DFT results

Ti-W-Ru compound TiWRu<sub>2</sub> [Cmcm, no. 63] | HISS | mean atomic volume 14 Å3/atom
HfSe2 [R-3m], at 4 GPa | r2SCAN+D3(BJ) | mean atomic volume 23 Å3/atom
Ti-Mo-Ru compound Ti<sub>2</sub>MoRu [P4/mmm, no. 123] | rev-vdW-DF2 | mean atomic volume 15 Å3/atom
strontium molybdate(IV) [C2/m, no. 12] | HISS | mean atomic volume 12 Å3/atom
Ni-Pt-Ag-Bi compound NiPt<sub>2</sub>Ag<sub>3</sub>Bi<sub>6</sub> [R-3, no. 148] | HSE06 | mean atomic volume 24 Å3/atom
Ru2PtGa4 [I4/mmm] | AM05 | mean atomic volume 15 Å3/atom
titanium silicide Ti<sub>2</sub>Si [P4/nmm, no. 129] | PBEsol | mean atomic volume 15 Å3/atom
Ba-Ca-Zn-Sn compound BaCaZn<sub>2</sub>Sn<sub>2</sub> [P-3m1, no. 164] | PBEsol (remark: doubtful: it relaxed to a cell whose proportions differ from the given one's by over 8%) | mean atomic volume 26 Å3/atom
aluminum germanide Al<sub>3</sub>Ge [Fm-3m, no. 225] | HSE03 | mean atomic volume 17 Å3/atom
PbSnSeTe [P4/nmm, no. 129] | LDA | mean atomic volume 29 Å3/atom
PoTe<sub>3</sub>Cl<sub>4</sub> [Cm, no. 8] | LDA (remark: doubtful: it relaxed to a cell whose proportions differ from the given one's by over 8%) | mean atomic volume 27 Å3/atom
NiAs-type SnIr, at 3 GPa | r2SCAN+SOC | mean atomic volume 19 Å3/atom [observed: SnIr (P63/mmc) at ambient pressure: volume = 19.05 Å³/atom (diffraction)]
In-Sn-Bi compound InSnBi [F-43m, no. 216] | PBEsol | mean atomic volume 31 Å3/atom
vanadium monoxide [R-3m, no. 166] | r2SCAN+SOC | mean atomic volume 9 Å3/atom [observed: VO (Fm-3m): volume = 8.74 Å³/atom (diffraction)]
CaMgZn2Ga [I-4m2] | SG4 | mean atomic volume 20 Å3/atom
Ga<sub>2</sub>BP<sub>3</sub> [Cmc2<sub>1</sub>, no. 36], -1.5% uniaxial strain along [010] | PBEsol | mean atomic volume 17 Å3/atom